First-principles data

Crystal, Space group, Case, Method, Remark, Mean atomic volume [Å^3/atom], measured
ordered PtGe0.5Si0.5, No. 26, (001) plane strained biaxially by -3%, DFT (PBE), -, 15.8, -
ordered Mo0.5W0.5N, No. 187, P-6m2 atomic arrangement with 25% mixed pairs, DFT (PBEsol), -, 10.0, -
Ta2Nb4CN2, No. 5, +1% uniaxial strain parallel to [001], r2SCAN meta-GGA, -, 13.6, -
CuZr, No. 221, (111) plane strained biaxially by +1.5%, DFT (PBE), -, 17.8, -
PtCu2Al3, Fmm2, at 1.5 GPa, DFT (PBEsol), -, 13.8, -
CaMg9Co2, P6/mmm, -0.8% uniaxial strain along [1-100], DFT (PBE), -, 22.5, -
In3AsSb2, No. 119, -, DFT (PBEsol), -, 32.5, -
wurtzite MgTe, -, (11-20) plane strained biaxially by +2%, DFT (PBEsol), -, 34.1, unstrained MgTe (P63mc): volume = 33.00 Å³/atom (diffraction)
LaSbN2I2, No. 25, -, PBE+D4, -, 27.5, -
GeZrO3, No. 99, -, r2SCAN meta-GGA, -, 14.0, -
In2B3N3As2, No. 160, pressurized to 4.5 GPa, rVV10, -, 12.9, -
ordered Ge0.375Si0.625, No. 35, -, SCAN, -, 21.0, -
NiAs-type CrTe, -, (0001) plane strained biaxially by -1%, BLYP, -, 25.1, unstrained CrTe (P63/mmc): volume = 21.31 Å³/atom (diffraction)
famatinite-type Cu3SbSe4, -, (001) plane strained biaxially by +2%, DFT (PBE), -, 24.5, unstrained Cu3SbSe4 (I-42m): volume = 22.59 Å³/atom (diffraction)
LiBiTi2O6, R3, -2% biaxial strain in the (0001) plane, DFT (PBEsol), -, 11.0, -
Ag2CuSn, No. 25, -, MACE-MPA-0 (machine-learned potential), -, 17.9, -
VMoN2, No. 156, -, PET-OMat-S (machine-learned potential), -, 9.4, -
ordered Co2Hf0.5Zr0.5Si2, No. 123, +2.4% uniaxial strain parallel to [110], PET-OMat-S (machine-learned potential), -, 13.6, -
ordered Ba0.5Sr0.5HfO3, No. 123, pressurized to 7.5 GPa, PET-OMat-S (machine-learned potential), -, 13.9, -
Ge3Si11, R3m, -1% uniaxial strain along [0001], DFT (PBEsol), -, 20.4, -
C15 NaAu2, -, -, DFT (PBE), -, 21.2, volume = 20.16 Å³/atom (diffraction)
NaGe2, No. 164, -, WC, -, 23.8, -
HfNbTi2O8, Cm, +0.75% biaxial strain in the (001) plane, SevenNet-l3i5 (machine-learned potential), -, 13.6, -
LuH3O3, No. 173, -, TPSS, doubtful: the cell may not be fully relaxed, 7.7, -